Calculated properties

When PtMo2Se2Te4 (P-6m2) ((0001) plane strained biaxially by -1%) is calculated with HSE06 hybrid DFT, the D(E) averaged from about 0.2 eV below to about 0.2 eV above E_F is 0.253 states/eV per atom.
We ran r2SCAN+rVV10 on ScInGaNiO6 (R3) and found that its D(E) averaged from about 0.2 eV below to about 0.2 eV above E_F is 0.440 states/eV per atom, its spin polarisation near the Fermi level is 100 % and its largest local spin magnetic moment μ_spin is 0.984 μ_B.
We ran r2SCAN meta-GGA on NbMoRuIr (F-43m) and found that its D(E) averaged from about 0.2 eV below to about 0.2 eV above E_F is 1.225 states/eV per atom, its ⟨v_F⟩ is 3.708 10⁵ m/s, its spin polarisation near the Fermi level is -16.95 % and its largest local spin magnetic moment μ_spin is 0.892 μ_B.
We ran r2SCAN meta-GGA on NbMoCo (P3m1) and found that its D(E) averaged from about 0.2 eV below to about 0.2 eV above E_F is 0.890 states/eV per atom, its ⟨v_F⟩ is 3.698 10⁵ m/s, its spin polarisation near the Fermi level is -9.32 % and its largest local spin magnetic moment μ_spin is 1.660 μ_B.
When Sc2Fe2CoAl (C2/m) ((100) plane strained biaxially by +2%) is calculated with r2SCAN meta-GGA, the D(E) averaged from about 0.2 eV below to about 0.2 eV above E_F is 0.629 states/eV per atom, the spin polarisation near the Fermi level is -9.56 % and the largest local spin magnetic moment μ_spin is 2.223 μ_B.
We ran GGA-PBEsol on Ru3Co2Rh3 (Pmm2) (under +4.5% shear between [010] and [001]) and found that its D(E) averaged from about 0.2 eV below to about 0.2 eV above E_F is 1.225 states/eV per atom, its spin polarisation near the Fermi level is 3.42 %, its largest local spin magnetic moment μ_spin is 1.230 μ_B, its strain energy per atom is 8.096 meV atom⁻¹ and its shear stress component is 4.579 GPa.
When Hf3Ge2 (P4/mbm) (at 10 GPa) is calculated with HSE06 hybrid DFT, the D(E) averaged from about 0.2 eV below to about 0.2 eV above E_F is 0.483 states/eV per atom.
When CaRh3Ge2 (P6/mmm) (ε_[0001] = -1%, uniaxial) is calculated with DFT-LDA (remark: doubtful: the k-mesh, or the interpolation on it, may be too coarse), the D(E) averaged from about 0.2 eV below to about 0.2 eV above E_F is 0.319 states/eV per atom.
We ran GGA-PBEsol on bcc Fe (Im-3m) (-1.6% uniaxial strain along [111]) and found that its D(E) averaged from about 0.2 eV below to about 0.2 eV above E_F is 0.947 states/eV per atom, its ⟨v_F⟩ is 4.202 10⁵ m/s, its spin polarisation near the Fermi level is 43.02 %, its largest local spin magnetic moment μ_spin is 2.063 μ_B, its magnetocrystalline anisotropy energy (positive for an easy axis) is -0.007 meV atom⁻¹ and its K_MCA (> 0 for an easy axis) is -0.100 MJ/m³. In the lab, unstrained Fe (Im-3m) shows an ordered moment of 2.2 μB (for Fe, neutron scattering) and a magnetic anisotropy constant of 0.048 MJ/m³ (298 K).
We ran r2SCAN+D3(BJ) on TiSnTaS6 (R3) ((0001) plane strained biaxially by +0.8%) and found that its D(E) averaged from about 0.2 eV below to about 0.2 eV above E_F is 0.201 states/eV per atom, its strain energy per atom is 1.326 meV atom⁻¹ and its mean in-plane stress (negative in compression) is 1.260 GPa.
When Ti3CoPd2Ge3 (Amm2) ((001) plane strained biaxially by -0.5%) is calculated with DFT-LDA, the D(E) averaged from about 0.2 eV below to about 0.2 eV above E_F is 0.834 states/eV per atom.
We ran GGA-PBEsol on TiTaO4 (I-4m2) ((001) biaxial strain, ε_∥ = +1.6%, ε_⊥ = 0) and found that its D(E) averaged from about 0.2 eV below to about 0.2 eV above E_F is 0.683 states/eV per atom, its spin polarisation near the Fermi level is 81.68 %, its largest local spin magnetic moment μ_spin is 0.589 μ_B, its strain energy per atom is 9.610 meV atom⁻¹ and its mean in-plane stress (negative in compression) is 7.919 GPa.